DFT-PBE gives Hg2SeTe [P-4m2] a unit cell dimension a of 4.581 Å, a cell length c of 6.443 Å, a ρ_calc of 7.463 g/cm^3, a mean nearest-neighbour distance of 2.774 Å, a smallest first-neighbour distance of tellurium of 2.855 Å and a d_max from Te to its first coordination shell of 2.855 Å. DFT-r2SCAN gives Pt2Mo-type VNi2 (under uniaxial strain of -2% in the [100] direction) a unit cell dimension a of 2.453 Å, a unit-cell parameter b of 3.587 Å, a cell length c of 7.512 Å, a ρ_calc of 8.458 g/cm^3, a mean nearest-neighbour distance of 2.453 Å and a smallest first-neighbour distance of nickel of 2.453 Å. In experiments on VNi2 (Immm), a = 2.559, b = 3.549, c = 7.641 Å (diffraction, on the paper's own axes). PBE+D3(BJ) gives Bi4S3Te3 [R3m] a unit cell dimension a of 4.187 Å, a cell length c of 57.65 Å, a ρ_calc of 7.484 g/cm^3, a mean nearest-neighbour distance of 2.953 Å, a smallest first-neighbour distance of tellurium of 3.018 Å and a d_max from Te to its first coordination shell of 3.033 Å. DFT-PBE gives Ni4AgCuSn2 [R-3m] (+0.75% biaxial strain in the (10-10) plane) a unit cell dimension a of 4.281 Å, a cell length c of 21.36 Å, a ρ_calc of 9.380 g/cm^3, a mean nearest-neighbour distance of 2.584 Å, a smallest first-neighbour distance of tin of 2.590 Å and a d_max from Sn to its first coordination shell of 3.080 Å. DFT-PBEsol predicts that TiSiC2 [P3m1] (under biaxial strain of -0.75% in the (0001) plane) has a unit cell dimension a of 3.216 Å, a cell length c of 5.109 Å, a ρ_calc of 3.627 g/cm^3, a mean nearest-neighbour distance of 1.911 Å, a smallest first-neighbour distance of silicon of 1.881 Å and a d_max from Si to its first coordination shell of 1.923 Å. DFT-PBE predicts that Ga2NP [P3m1] (under biaxial strain of -3% in the (0001) plane) has a unit cell dimension a of 3.448 Å, a cell length c of 5.984 Å, a ρ_calc of 4.971 g/cm^3, a mean nearest-neighbour distance of 2.068 Å, a smallest first-neighbour distance of nitrogen of 1.974 Å and a d_max from N to its first coordination shell of 2.073 Å. DFT-r2SCAN predicts that CdHgS2 [Cm] (under uniaxial strain of -0.5% in the [100] direction) has a unit cell dimension a of 15.35 Å, a unit-cell parameter b of 4.194 Å, a cell length c of 7.230 Å, a ρ_calc of 6.071 g/cm^3, a mean nearest-neighbour distance of 2.552 Å and a smallest first-neighbour distance of cadmium of 2.547 Å. DFT-r2SCAN predicts that ScInGa2Al2N6 [Cm] (under biaxial strain of +0.5% in the (100) plane) has a unit cell dimension a of 11.89 Å, a unit-cell parameter b of 3.287 Å, a cell length c of 7.810 Å, a ρ_calc of 4.919 g/cm^3, a mean nearest-neighbour distance of 1.948 Å and a smallest first-neighbour distance of gallium of 1.915 Å. DFT-PBE gives Ti2SiGe [Pmmm] (+1% biaxial strain in the (001) plane) a unit cell dimension a of 3.699 Å, a unit-cell parameter b of 3.821 Å, a cell length c of 4.387 Å, a ρ_calc of 5.262 g/cm^3, a mean nearest-neighbour distance of 2.659 Å and a smallest first-neighbour distance of germanium of 2.659 Å. DFT-r2SCAN predicts that In3Cu5O4 [C2] (under biaxial strain of +2% in the (001) plane) has a unit cell dimension a of 6.255 Å, a unit-cell parameter b of 7.496 Å, a cell length c of 8.609 Å, a ρ_calc of 6.019 g/cm^3, a mean nearest-neighbour distance of 1.952 Å and a smallest first-neighbour distance of oxygen of 1.818 Å. DFT-PBE gives MgZnSSe [P3m1] (under biaxial strain of +3% in the (0001) plane) a unit cell dimension a of 4.154 Å, a cell length c of 6.504 Å, a ρ_calc of 3.429 g/cm^3, a mean nearest-neighbour distance of 2.477 Å, a smallest first-neighbour distance of sulfur of 2.471 Å and a d_max from S to its first coordination shell of 2.487 Å. DFT-PBEsol predicts that chalcopyrite copper indium sulfide has a unit cell dimension a of 5.488 Å, a cell length c of 11.06 Å, a ρ_calc of 4.837 g/cm^3, a mean nearest-neighbour distance of 2.337 Å, a smallest first-neighbour distance of indium of 2.484 Å and a d_max from In to its first coordination shell of 2.484 Å. In experiments on CuInS2 (I-42d), a = 5.528, c = 11.08 Å (chalcopyrite, 298 K) and the density is 4.75 g/cm³ (chalcopyrite). PBE+U predicts that CaCoGeO4 [Pnma] has a unit cell dimension a of 11.37 Å, a unit-cell parameter b of 6.449 Å and a cell length c of 5.063 Å. DFT-PBE gives VF2 [P42/mnm] (-1% biaxial strain in the (001) plane) a unit cell dimension a of 4.781 Å, a cell length c of 3.314 Å, a ρ_calc of 3.900 g/cm^3, a mean nearest-neighbour distance of 2.079 Å, a smallest first-neighbour distance of fluorine of 2.079 Å and a d_max from F to its first coordination shell of 2.107 Å. Experiment gives unstrained VF2 (P42/mnm) a density of 3.96 g/cm³ (293 K). Experiment gives unstrained VF2 (rutile, P42/mnm) a = 4.8, c = 3.24 Å (X-ray diffraction). DFT-PBE predicts that RbSrLaTeO6 [F-43m] (at 3 GPa) has a unit cell dimension a of 8.552 Å, a ρ_calc of 5.689 g/cm^3, a mean nearest-neighbour distance of 2.201 Å, a smallest first-neighbour distance of strontium of 3.030 Å, a d_max from Sr to its first coordination shell of 3.030 Å and a volumetric change of -2.454 %. PBE+U predicts that ScVNbO6 [P-1] has a unit cell dimension a of 5.004 Å, a unit-cell parameter b of 5.367 Å and a cell length c of 7.699 Å. DFT-PBE predicts that Li7MnAs4 [P-42m] has a unit cell dimension a of 6.135 Å, a cell length c of 6.060 Å, a ρ_calc of 2.936 g/cm^3 and a mean nearest-neighbour distance of 2.481 Å. DFT-PBE gives ZnMn3S4 [P-3m1] (at 1.5 GPa) a unit cell dimension a of 3.570 Å, a cell length c of 11.84 Å, a ρ_calc of 4.554 g/cm^3, a mean nearest-neighbour distance of 2.529 Å and an average of the 6 shortest interatomic distances from the Zn site of 2.536 Å. DFT-r2SCAN predicts that AlB2N2P [P3m1] has a unit cell dimension a of 2.987 Å, a cell length c of 7.422 Å, a ρ_calc of 3.115 g/cm^3 and a mean nearest-neighbour distance of 1.654 Å. DFT-r2SCAN predicts that WAl5 [P6_322] (under uniaxial strain of -0.8% in the [0001] direction) has a unit cell dimension a of 4.872 Å, a cell length c of 8.755 Å, a ρ_calc of 5.881 g/cm^3, a mean nearest-neighbour distance of 2.723 Å, a smallest first-neighbour distance of aluminum of 2.720 Å and a d_max from Al to its first coordination shell of 2.843 Å. Measurements on unstrained WAl5 (P63) find a density of 5.742 g/cm³ (X-ray). DFT-r2SCAN gives MgSnGe2N4 [Cm] (at 20 GPa) a unit cell dimension a of 8.451 Å, a unit-cell parameter b of 5.381 Å, a cell length c of 4.948 Å, a ρ_calc of 6.098 g/cm^3, a mean nearest-neighbour distance of 1.850 Å and a smallest first-neighbour distance of magnesium of 2.003 Å. DFT-PBEsol predicts that MgHf2O5 [Cmcm] (under uniaxial strain of +1.5% in the [001] direction) has a unit cell dimension a of 3.925 Å, a unit-cell parameter b of 10.22 Å, a cell length c of 10.51 Å, a ρ_calc of 7.265 g/cm^3, a mean nearest-neighbour distance of 2.009 Å and a smallest first-neighbour distance of magnesium of 2.006 Å. DFT-PBE predicts that HfZrRe2Si2 [Amm2] has a unit cell dimension a of 6.837 Å, a unit-cell parameter b of 12.09 Å, a cell length c of 6.979 Å, a ρ_calc of 12.06 g/cm^3 and a mean nearest-neighbour distance of 2.592 Å. DFT-PBE gives CsMn2P2 [I4/mmm] (-1.5% biaxial strain in the (110) plane) a unit cell dimension a of 3.797 Å, a cell length c of 14.57 Å, a ρ_calc of 4.817 g/cm^3, a mean nearest-neighbour distance of 2.531 Å, a smallest first-neighbour distance of manganese of 2.268 Å and a d_max from Mn to its first coordination shell of 2.268 Å. When unstrained CsMn2P2 (I4/mmm) is measured, a = 4.098, c = 14.215 Å (diffraction).